{"formula": "KAuP2", "sg": "Cm", "xc": "r2SCAN", "hole mass (harmonic mean over directions) [m_e]": 0.386}
{"formula": "rhombohedral BaSeSO6", "sg": "R3, No. 146", "xc": "HSE06+D3(BJ)", "mean electron effective mass [m_e]": 1.61}
{"formula": "Ge2SSe2Te", "sg": "P3m1", "xc": "r2SCAN", "remark": "doubtful: it includes the strain energy of another functional's geometry", "formation energy [eV/atom]": -0.08}
{"formula": "orthorhombic Ag4Al3", "sg": "Immm, No. 71", "xc": "EAM (force field)", "remark": "doubtful: it relaxed to a cell whose proportions differ from the given one's by over 8%", "lowest optical phonon at the zone centre (negative if imaginary) [cm⁻¹]": 38.58}
{"formula": "tetragonal Sr2ScAgO4", "sg": "P4/mmm, No. 123", "case": "with the lattice vectors of Ba2ScAgO4", "xc": "PBEsol", "computed smallest direct gap [eV]": 2.025}
{"formula": "tetragonal TaNi6Sn", "sg": "P4/mmm, No. 123", "xc": "BEEF-vdW", "formation energy [eV/atom]": -0.27}
{"formula": "tetragonal Hf4AgCu", "sg": "P4/mmm, No. 123", "xc": "PBEsol", "formation energy [eV/atom]": -0.15}
{"formula": "Pd5SnSi", "sg": "P4/mmm", "xc": "HISS", "density of states within about 0.2 eV of the Fermi level [states/eV per atom]": 0.121}
{"formula": "rhombohedral ordered Ga0.75Al0.25N", "sg": "R3m, No. 160", "case": "uniaxial strain ε = +1.6% along [11-20]", "xc": "HSEsol+SOC", "volume [Å³/atom]": 11.0}
{"formula": "InAl3P3Bi", "sg": "P3m1", "xc": "HSE06", "elastic constant C33 [GPa]": 147.4, "elastic constant C44 [GPa]": 30.12, "Poisson's ratio (Hill average)": 0.273, "longitudinal speed of sound in a polycrystal [km/s]": 5.319, "transverse speed of sound in a polycrystal [km/s]": 2.974, "elastic Debye temperature [K]": 340.3}
{"formula": "trigonal BaLaCu2Sn2", "sg": "P-3m1, No. 164", "xc": "MACE-MPA-0 (machine-learned potential)", "bulk modulus [GPa]": 44}
{"formula": "Rb2AuCuTe2", "sg": "P-6m2", "xc": "r2SCAN", "remark": "without LO-TO splitting", "highest zone-center phonon frequency [cm-1]": 125}
{"formula": "monoclinic ZnN2F2", "sg": "C2/m, No. 12", "xc": "HSE06+D3(BJ)", "computed band gap [eV]": 7.27}
{"formula": "trigonal HfTa2V3C3", "sg": "P3m1, No. 156", "xc": "PBEsol", "volume [Å³/atom]": 12.5}
{"formula": "trigonal BaTa2O6", "sg": "P-31m, No. 162", "xc": "PBEsol", "bulk modulus [GPa]": 96}
{"formula": "BaGaGe", "sg": "P-6m2", "xc": "LDA (VWN)", "density of states within about 0.2 eV of the Fermi level [states/eV per atom]": 0.505, "mean Fermi velocity [10⁵ m/s]": 5.291}
{"formula": "monoclinic Sr2CrNbO6", "sg": "C2/m, No. 12", "xc": "HSE12", "remark": "not the ground state", "largest spin moment on one atom [μB]": 2.573}
{"formula": "tetragonal Ti3MoGa2", "sg": "P4/mmm, No. 123", "xc": "r2SCAN", "remark": "doubtful", "Drude plasma energy (along c) [eV]": 1.574}
{"formula": "tetragonal CeCoGe3", "sg": "I4mm, No. 107", "case": "uniaxial strain ε = -0.5% along [100]", "expt.": "unstrained CeCoGe3 (I4mm): volume = 18.34 Å³/atom (diffraction)", "xc": "HSE06", "volume [Å³/atom]": 17.4}
{"formula": "orthorhombic VCo2", "sg": "Immm, No. 71", "case": "with the lattice vectors of WCo2", "xc": "PBEsol", "mean distance to the nearest neighbour [Å]": 2.527, "mean distance from the V site to its 12 nearest neighbours [Å]": 2.564}
{"formula": "LaMoO4", "sg": "C2/c", "xc": "r2SCAN", "longitudinal speed of sound in a polycrystal [km/s]": 5.715, "transverse speed of sound in a polycrystal [km/s]": 2.952, "elastic Debye temperature [K]": 410.7}
{"formula": "trigonal ordered Ga0.75Al0.25P0.5Sb0.5", "sg": "P3m1, No. 156", "xc": "LDA", "formation energy [eV/atom]": -0.23}
{"formula": "monoclinic Ta2Cu", "sg": "P21/m, No. 11", "xc": "HSE06", "formation energy [eV/atom]": 0.11}
{"formula": "CuSb2", "sg": "Pnnm", "xc": "HSE06", "formation energy [eV/atom]": 0.09}